Computed values

| formula | symmetry | system | experiment | theory | remark | result |
|---|---|---|---|---|---|---|
| rhombohedral CdZn3S2Te2 | R3m | Al-for-Zn substitution (Al_Zn) (next to 1 S and 3 Te), 1 in 12 | - | HSE06 | - | calculated widest gap near the Fermi level 0.623 eV; calculated gap between filled and empty levels 0.000 eV |
| wurtzite InP | P63mc | Ta substituting for In, 1 in 18 | InP (P63mc): band gap = 1.42 eV (nanostructure, 300 K, photoluminescence) | M05-2X | doubtful: the step to a band edge, which was taken from another method's bands, may not hold here | calculated widest gap near the Fermi level 3.269 eV; calculated gap between filled and empty levels 3.269 eV |
| double perovskite Ca2CoTeO6 | - | Sr-for-Ca substitution (Sr_Ca), 1 in 8 | - | HISS | - | calculated widest gap near the Fermi level 4.395 eV; calculated gap between filled and empty levels 4.395 eV; net spin moment of the cell 12 μB; largest spin moment on one atom 2.719 μB |
| orthorhombic PbClBr | Pnma | - | - | EV93 | - | calculated widest gap near the Fermi level 3.948 eV; calculated gap between filled and empty levels 3.948 eV |
| wolframite-type MgWO4 | - | Sr-for-W substitution (Sr_W), 1 in 8 | undoped MgWO4 (P2/c): band gap = 4.95 eV (77 K, excitation threshold of thermally stimulated luminescence) | HSE06 | - | calculated widest gap near the Fermi level 2.600 eV; calculated gap between filled and empty levels 2.600 eV; net spin moment of the cell 4 μB; largest spin moment on one atom 0.842 μB |
| CdZn7S7Se | Pm | neutral S vacancy (site 4 of 7), 32-atom cell | - | HSE06 | - | calculated widest gap near the Fermi level 2.278 eV; calculated gap between filled and empty levels 2.278 eV |
| rhombohedral BaBiO3 | - | Zn-for-Bi substitution (Zn_Bi) (site 2 of 2), 1 in 6 | - | r²SCAN | - | calculated widest gap near the Fermi level 0.680 eV; calculated gap between filled and empty levels 0.000 eV |
| trigonal W2MoS5Te | P3m1 | - | - | HISS | - | calculated widest gap near the Fermi level 0.721 eV; calculated gap between filled and empty levels 0.721 eV |
| tetragonal Li6CoO4 | P42/nmc | Mn-for-Li substitution (Mn_Li) (site 2 of 2), 8.33% Mn | - | HISS | - | calculated widest gap near the Fermi level 2.022 eV; calculated gap between filled and empty levels 2.022 eV; net spin moment of the cell 10 μB; largest spin moment on one atom 4.053 μB |
| monoclinic MnC6N6H8O2 | C2/m | - | - | DD-RSH-CAM | - | calculated widest gap near the Fermi level 7.961 eV; calculated gap between filled and empty levels 7.961 eV; largest spin moment on one atom 4.542 μB |
| PbMn2I6 | C2/m | - | - | HSE06+D3(BJ) | - | calculated widest gap near the Fermi level 3.359 eV; calculated gap between filled and empty levels 3.359 eV; largest spin moment on one atom 4.549 μB |
| monoclinic Pb5S2Se2Te | Cm | neutral Se monovacancy (V_Se) (site 2 of 2), 30-atom cell | - | r²SCAN+rVV10 | - | calculated widest gap near the Fermi level 0.651 eV; calculated gap between filled and empty levels 0.651 eV |